First-principles data

* B1 aluminum nitride: PBE calculated largest eigenvalue gap in the neighborhood of the Fermi level 4.330 eV, calculated highest occupied to lowest unoccupied eigenvalue gap 4.330 eV; vs measured: AlN (adamantine, P63mc): band gap = 6.2 eV (300 K)
* Bi2Sb2S3Te3 in Cm, neutral Sb vacancy (site 2 of 2), 30-atom cell: LDA calculated largest eigenvalue gap in the neighborhood of the Fermi level 0.237 eV, calculated highest occupied to lowest unoccupied eigenvalue gap 0.000 eV
* Ge1 Mg2 O6 Ti1 in #146, neutral interstitial copper atom, calculated in a cell of 40 atoms: mBJ calculated largest eigenvalue gap in the neighborhood of the Fermi level 0.883 eV, calculated highest occupied to lowest unoccupied eigenvalue gap 0.127 eV
* Al2 As3 In3 P2 in #8, cadmium replacing indium (next to 1 As and 3 P), 1 out of 9: PBE calculated largest eigenvalue gap in the neighborhood of the Fermi level 0.401 eV, calculated highest occupied to lowest unoccupied eigenvalue gap 0.000 eV
* Al1 Ga6 O12 Sc1 in #1: HSE06 calculated largest eigenvalue gap in the neighborhood of the Fermi level 4.256 eV, calculated highest occupied to lowest unoccupied eigenvalue gap 4.256 eV
* GaAl2N3 in Cm: mBJ calculated largest eigenvalue gap in the neighborhood of the Fermi level 4.397 eV, calculated highest occupied to lowest unoccupied eigenvalue gap 4.397 eV; vs measured: GaAl2N3 (alloy, P63mc): band gap = 4.87 eV (film, optical transmittance and reflectance)
* Sn2GeSiO8 in Cmm2, neutral O vacancy (site 2 of 4), 24-atom cell: PBE0@PBE calculated largest eigenvalue gap in the neighborhood of the Fermi level 3.243 eV, calculated highest occupied to lowest unoccupied eigenvalue gap 3.243 eV
* orthorhombic antimony triselenide in #62, arsenic replacing selenium (3-fold site), dopant: As, 8.33%: PBE+D3(BJ) calculated largest eigenvalue gap in the neighborhood of the Fermi level 0.347 eV, calculated highest occupied to lowest unoccupied eigenvalue gap 0.000 eV; vs measured: undoped Sb2Se3 (orthorhombic, Pnma): band gap = 1.2 eV